Sr3CoZnO6 (R-3c): theory against experiment

Lattice constant c. Calculations give 10.81 Å with r2SCAN meta-GGA. In the lab it is 10.888 Å (295 K, diffraction).

Volume. Calculations give 12.85 Å³/atom with r2SCAN meta-GGA and 12.88 Å³/atom with r2SCAN+U. In the lab it is 13.04 Å³/atom (295 K, diffraction).

Lattice constant a. Calculations give 9.499 Å with r2SCAN meta-GGA. Measurements give 9.552 Å (K4CdCl6 type) and 9.552 Å (295 K, diffraction).